MgZrO₃ (R3̄) by hybrid DFT (HSE06) -> wavenumber of the most intense Raman band calculated with HSE06 668 cm^-1, Raman scattering efficiency of the strongest peak above 50 cm⁻¹ (HSE06) 71.7 10⁻⁹ per cm and steradian, total Raman dS/dΩ (HSE06, non-LO modes with ω > 50 cm⁻¹) 220.6 10⁻⁹ per cm and steradian, fraction of the total integrated Raman intensity in the strongest peak (HSE06) 32 %, highest zone-centre vibrational wavenumber from HSE06, excluding the LO shift 668 cm^-1
Bi2WO6 (Pca21) by DFT (r2SCAN) -> Raman shift of the strongest line above 50 cm⁻¹ 801 cm^-1, dS/dΩ of the strongest Raman line with ω > 50 cm⁻¹ 509.5 10⁻⁹ per cm and steradian, differential Raman cross-section per unit volume summed over all non-LO lines above 50 cm⁻¹ 3930.4 10⁻⁹ per cm and steradian, area of the dominant Raman line normalised to that of the whole spectrum 13 %, maximum phonon frequency ω_max at the Gamma point (no NAC) 985 cm^-1; vs measured: highest zone-centre phonon 816 cm⁻¹ (orthorhombic Aurivillius, powder, 300 K, Raman)